First-principles data

crystal  symmetry  system  method  remark  result  measured
LaRuSi2  P21/m  Y substituting for La, 1 in 8  rev-vdW-DF2  -  DOS within ~0.4 eV of EF 0.412 states/eV per atom  -
Ta₃W₄Mo intermetallic  P4/mmm  Zr(Ta) (site 2 of 2), 1 out of 12  r2SCAN  -  DOS within ~0.4 eV of EF 0.577 states/eV per atom  -
MoAl₁₂ intermetallic  Im3̄  -  vdW-DF  -  DOS within ~0.4 eV of EF 0.356 states/eV per atom  -
molybdenum iridium oxide (MoIr₃O₈)  R3̄  neutral V(O) (next to 2 Ir and 1 Mo), 24-atom host supercell  r2SCAN  -  DOS within ~0.4 eV of EF 0.376 states/eV per atom  -
Mo3Ir  Pm-3n  -  LDA  -  DOS within ~0.4 eV of EF 1.098 states/eV per atom  -
Ga₂Al₄N₅P  P3m1  neutral V(Al) (site 3 of 4), 36-atom host supercell  PBEsol  -  DOS within ~0.4 eV of EF 0.170 states/eV per atom  -
Ba2CuO3  Immm  Bi substituting for Cu, 20% Bi  PBEsol  doubtful: the cells may differ in a second way, such as a distortion that only some of them made, so their differences needn't come from the stated change  DOS within ~0.4 eV of EF 0.194 states/eV per atom  -
Heusler TaCo₂Al  -  Pb(Al), 1 out of 8  HSE03  -  DOS within ~0.4 eV of EF 0.155 states/eV per atom; spin polarization around the Fermi energy 69.91 %; total magnetic moment per cell 17 Bohr magnetons; highest spin moment of any atom 1.397 Bohr magnetons  -
Ta₂Ti intermetallic  P6₃/mmc  -  vdW-DF2  -  DOS within ~0.4 eV of EF 1.211 states/eV per atom  -
sodium strontium tantalum oxide (NaSr₂Ta₃O₉)  P3̄m1  -  PBEsol  -  DOS within ~0.4 eV of EF 0.190 states/eV per atom  -
ZrV6Sn4  C2/m  neutral V-on-Sn antisite (10-fold site), 33-atom cell  PBEsol  doubtful: it relaxed to a cell whose proportions differ from the given one's by over 8%  DOS within ~0.4 eV of EF 0.793 states/eV per atom  -
niobium metal (Nb)  -  Al(Nb), 1 out of 32  HISS  -  DOS within ~0.4 eV of EF 1.041 states/eV per atom  -
Nb2Ni3Si  P63/mmc  neutral Nb vacancy, 36-atom cell  HSE06  -  DOS within ~0.4 eV of EF 0.795 states/eV per atom  -
V₃Mo₂Pd intermetallic  P4/mmm  Fe(V) (next to 4 Mo, 4 Pd and 6 V), 1 out of 12  HSE06  -  DOS within ~0.4 eV of EF 0.601 states/eV per atom; highest spin moment of any atom 3.396 Bohr magnetons  -
SnGe3  R-3m  Si substituting for Sn, 1 in 8  HSE06  -  DOS within ~0.4 eV of EF 0.038 states/eV per atom  -
MnPdNiGa intermetallic  I4̄m2  Si(Ga), doped with 20% silicon  r2SCAN+rVV10  -  DOS within ~0.4 eV of EF 0.379 states/eV per atom; spin polarization around the Fermi energy -4.42 %; total magnetic moment per cell 22.42 Bohr magnetons; highest spin moment of any atom 3.913 Bohr magnetons  -
BaYCu2Ge2  P-3m1  -  HLE17  -  DOS within ~0.4 eV of EF 0.465 states/eV per atom  -
Au₃Ag intermetallic  P6₃/mmc  -  HSE06  doubtful  DOS within ~0.4 eV of EF 0.180 states/eV per atom  -
platinum palladium aluminum silicide (PtPd₃Al₃Si)  R3  Ga(Pt), 1 out of 4  rMS-RPBEl  -  DOS within ~0.4 eV of EF 0.267 states/eV per atom  -
Y₄Fe₄InGa intermetallic  C2/m  -  LDA  -  DOS within ~0.4 eV of EF 0.959 states/eV per atom; formation energy referenced to the Cmmm phases of Y₂Fe₂In and Y₂Fe₂Ga 7.922 meV/atom  -
Sr₃LaTa₂Fe₂O₁₂  P1  F(O) (site 3 of 12), doped with 4.17% fluorine  r2SCAN  doubtful: two programs disagree under PBEsol  DOS within ~0.4 eV of EF 0.136 states/eV per atom; spin polarization around the Fermi energy -100 %; total magnetic moment per cell 17 Bohr magnetons; highest spin moment of any atom 3.759 Bohr magnetons  -
CoPt₃Ni₄ intermetallic  P4/mmm  Fe(Pt) (site 1 of 2), doped with 16.7% iron  LDA  -  DOS within ~0.4 eV of EF 1.355 states/eV per atom; spin polarization around the Fermi energy -35.74 %; total magnetic moment per cell 12.2 Bohr magnetons; highest spin moment of any atom 2.867 Bohr magnetons  -
PtPd₁₄Cu intermetallic  Amm2  neutral Pt(Pd) (site 1 of 7), 48-atom host supercell  HISS  -  DOS within ~0.4 eV of EF 1.012 states/eV per atom  -
yttrium iron germanide (YFe₄Ge₂)  P4₂/mnm  -  PBEsol  -  DOS within ~0.4 eV of EF 0.913 states/eV per atom; spin polarization around the Fermi energy -16.78 %; highest spin moment of any atom 0.993 Bohr magnetons  YFe4Ge2 (Pnnm): ordered moment = 0.63 μB (polycrystal, for Fe, 1.5 K, neutron powder diffraction)
rubidium cobalt fluoride (RbCoF₃)  P4/mmm  Cu(Co), 1 out of 6  r2SCAN-L  doubtful: the cells may be in different spin or electronic states, so their differences needn't come from the stated change  DOS within ~0.4 eV of EF 0.456 states/eV per atom  -
D03-ordered triiron aluminide  -  Sc(Fe) (next to 4 Al and 4 Fe), 1 out of 24  r2SCAN  -  DOS within ~0.4 eV of EF 0.692 states/eV per atom; spin polarization around the Fermi energy -49.90 %; total magnetic moment per cell 56.1 Bohr magnetons; highest spin moment of any atom 2.789 Bohr magnetons  -
PtAgBi₆ intermetallic  R3̄  Au(Ag), 1 out of 4  PBEsol  doubtful  DOS within ~0.4 eV of EF 0.466 states/eV per atom  -
LaNiCu₂ intermetallic  R3m  neutral V(Cu) (6-fold site), 32-atom host supercell  PBEsol  -  DOS within ~0.4 eV of EF 0.608 states/eV per atom  -
TaWGe2Si2  P4/mmm  neutral Ge vacancy, 24-atom cell  r2SCAN  -  DOS within ~0.4 eV of EF 0.376 states/eV per atom  -
RuAg₂Zn₅ intermetallic  C2/m  -  HSE03  doubtful  DOS within ~0.4 eV of EF 0.295 states/eV per atom  -
FeCoAl₂ intermetallic  Pmma  Ga(Al) (next to 2 Co and 6 Fe), 1 out of 16  r2SCAN+rVV10  doubtful: the cells may be in different spin or electronic states, so their differences needn't come from the stated change  DOS within ~0.4 eV of EF 0.474 states/eV per atom; spin polarization around the Fermi energy -25.79 %; total magnetic moment per cell 6.863 Bohr magnetons; highest spin moment of any atom 1.898 Bohr magnetons  -
indium gallium arsenide (InGaAs₂)  R3̄m  Si(Ga), 1 out of 7  HSE06  -  DOS within ~0.4 eV of EF 0.399 states/eV per atom  -